Q: What does SCAN give for rhombohedral TiSiC₂ (R3m)?
A: The harmonic average of the effective mass of holes over crystal directions is 1.375 mₑ.

Q: What does Tersoff (force field) give for zinc-blende Si₀.₅Ge₀.₅ (biaxially strained by -1.6% in the (001) plane) (remark: without LO-TO splitting)?
A: The highest Γ-point phonon frequency is 461 1/cm.
In experiments on Si0.5Ge0.5 (diamond-type random alloy, Fd-3m), the highest zone-centre phonon is 490 cm⁻¹ (film, 300 K, Raman scattering).